{"compound": "orthorhombic Mg₃K₂SiP₄", "space_group": "C222", "method": "SCAN", "remark": "doubtful: it includes the strain energy of another functional's geometry", "enthalpy of formation [eV/atom]": -0.68}
{"compound": "cadmoselite (CdSe)", "system": "-0.75% strain applied along the [112̄0] axis", "method": "DFT (PBEsol)", "energy difference ΔE with respect to the unstrained lattice [meV atom⁻¹]": 0.212, "uniaxial tensile stress (negative in compression) [GPa]": -0.322}
{"compound": "trigonal Pd₂ZrLaGe₂", "space_group": "P3̄m1", "method": "DFT (r2SCAN)", "average volume per atom [A^3/atom]": 20.2}
{"compound": "MgCd2ZnSe4", "space_group": "P-42m", "method": "DFT (PBEsol)", "remark": "without LO-TO splitting", "ω_max(Γ) [cm^-1]": 282}
{"compound": "monoclinic AsTaO₄", "space_group": "Cm", "method": "SevenNet-l3i5 (machine-learned potential)", "average volume per atom [A^3/atom]": 14.4}
{"compound": "LiAgSr2As2", "space_group": "P-4m2", "method": "DFT (PBEsol)", "average volume per atom [A^3/atom]": 23.2}
{"compound": "orthorhombic Ta₂Se₅", "space_group": "Cmmm", "method": "DFT (r2SCAN)", "average volume per atom [A^3/atom]": 28.3}
{"compound": "rhombohedral SnPbO₃", "space_group": "R3m", "method": "HSE12s", "computed VBM–CBM gap [eV]": 2.99, "observed": "SnPbO3 (Fd-3m): band gap 2.8 eV (powder, UV-vis diffuse reflectance)"}